Simulation summary

Compound; Space group; System; Functional; Result; experimental value
BaAgBSe₃; C2/m; at p = 6 GPa; DD-RSH-CAM; calculated direct band gap 1.868 eV; -
AgLiHgSiSe₄; I4̄; -; r2SCAN meta-GGA; calculated direct band gap 1.136 eV; -
Na₂Li₂Cd₂Se₃S; C2; -; DFT (PBEsol); calculated direct band gap 0.999 eV; -
Fr₃CsPt₂H₄; Amm2; biaxial ε∥ = +3%, (100) plane; DFT (PBEsol); calculated direct band gap 1.268 eV; -
zinc-blende BeS; F-43m; +2% biaxial strain in the (111) plane; r2SCAN+D3(BJ); calculated direct band gap 5.994 eV; -
pseudocubic Si₃P₄; P4̄3m; -; HSE06 hybrid DFT; calculated direct band gap 1.139 eV; -
CaIn₂SnO₆; R3; biaxial ε∥ = +1.5%, (101̄0) plane; HISS; calculated direct band gap 4.200 eV; -
tetragonal Ag₂CdI₄; I4̄2m; biaxial ε∥ = +2.4%, (100) plane; HISS; "calculated direct band gap 3.339 eV; ΔE vs. the undeformed cell 1.808 meV per atom; mean in-plane stress (negative in compression) 0.296 GPa"; -
SnSi3; P3m1; -; HSE06 hybrid DFT; calculated direct band gap 0.686 eV; -
Cu₂Ga₂SO₃; Cm; in the Cu₂In₂SO₃ lattice; optB86b-vdW; calculated direct band gap 0.544 eV; -
MgGePAs; I2₁2₁2₁; -; HSEsol; calculated direct band gap 1.882 eV; -
Rb₄TeSeS₄; Cm; -; HSE06 hybrid DFT; calculated direct band gap 2.045 eV; -
anatase HfO₂; I4₁/amd; -; GLLB-SC; calculated direct band gap 7.829 eV; HfO2 (monoclinic, P21/c): smallest direct gap = 5.61 eV (powder, 300 K, diffuse reflectance)
Ga₂SeTe₂; Imm2; +3% biaxial strain parallel to (001), zero out-of-plane strain; LC-ωPBE; calculated direct band gap 6.324 eV; unstrained Ga2SeTe2 (defect zincblende with ordered vacancy planes, F-43m): band gap = 1.22 eV (optical transmission and reflectance)
FrCsAt₂; P4/mmm; -; HSE06 hybrid DFT; calculated direct band gap 3.575 eV; -
Pb₄SnTe₅; R3̄m; -; HSE06 hybrid DFT; calculated direct band gap 0.958 eV; Pb0.8Sn0.2Te (alloy, Fm-3m): band gap = 0.21 eV (300 K, p-type, electrolyte contact, near-surface region, capacitance-voltage extrapolation)